Computed values

formula	symmetry	case	functional	mean atomic volume [Å3/atom]	observed
SrBaAsBr	R3m, #160	-	vdW-DF2	38.6	-
TiZrHf₂O₈	Cmm2, #35	-	CHGNet 0.3.0 (machine-learned potential)	12.3	-
SnSb₂O₆	C2/c, #15	-	r2SCAN	12.8	-
ordered In₀.₂₅Al₀.₇₅Sb	Pmm2, #25	+1.6% uniaxial strain along [100]	LDA	30.1	-
BaCdS2	R-3m	-	HSE06	39.0	BaCdS2 (Pnma): volume 26.38 Å³/atom (diffraction)
AlNiSb	F4̄3m, #216	-	HSE06	17.1	-
Sn3S2Se2Te2	P3m1	-	LDA	25.2	-
ordered K₁.₅Rb₀.₅S	P4̄m2, #115	at 0.5 GPa	PET-OMat-S (machine-learned potential)	35.1	-
aluminum niobate	I4̄m2, #119	-	PET-OMat-S+D3(BJ) (machine-learned potential)	11.7	-
ordered GaP₀.₅Sb₀.₅	Cm, #8	-	LDA	23.5	-
In₃Rh₂	P3̄m1, #164	at 16 GPa	vdW-DF-cx	17.2	-
Mo₂NbTaP₄	Amm2, #38	-	PBEsol	14.8	-
Zn₂Ir₂La	I4/mmm, #139	-	r2SCAN	18.5	-
AlZrSc	P4/nmm, #129	-	HSE06	21.0	-
InCuNi₂	Fm3̄m, #225	-	SCAN	12.8	-
zirconium disulfide	R3̄m, #166	-	r2SCAN+rVV10	23.4	-
Sn₂TiBa₃O₉	P3̄m1, #164	-	rigid-ion Morse (force field)	13.6	-
KGeF₃	P2₁/m, #11	-	SevenNet-l3i5+D3(BJ) (machine-learned potential)	18.2	-
chalcopyrite ZnGeSb₂	-	+1.5% biaxial strain in the (001) plane	r2SCAN	28.9	-
Al₂AuZr	P4/mmm, #123	-	PBEsol	17.1	-
FeAl	Imma	+1% biaxial strain in the (001) plane	PBEsol	12.4	unstrained FeAl (Pm-3m): volume 12.32 Å³/atom (diffraction)
SnCdPbS₃	P3m1, #156	-1.5% biaxial strain in the (0001) plane	HISS	23.2	-
In₂As	P6₃/mmc, #194	-	TM	22.7	-
GaAgRhMg	F4̄3m, #216	-	HSE06	15.3	-
Pt₃SSe₂Te₃	P3m1, #156	-	r2SCAN+rVV10	22.6	-
TaZr₂Se₄Te₂	C2/m, #12	-	r2SCAN	28.2	-
omega-phase titanium	-	+0.75% uniaxial strain along [0001]	PBEsol	16.5	unstrained Ti (P63/mmc): volume 17.66 Å³/atom (diffraction)
ZrV2S3Se3	P3m1	-	rVV10	21.2	-
strontium zirconate	R3c, #161	-	rigid-ion Morse (force field)	14.1	SrZrO3 (Pnma): volume 13.79 Å³/atom (diffraction)
thortveitite-type Sc2Ge2O7	C2/m	-1.5% biaxial strain in the (100) plane	rigid-ion Morse (force field)	12.4	-
elpasolite ScKCs₂Cl₆	-	-	r2SCAN0	32.3	-
rocksalt tin selenide	Fm3̄m, #225	+1.2% uniaxial strain along [110]	HSE06	27.2	unstrained SnSe (Fm-3m): volume 27.27 Å³/atom (diffraction)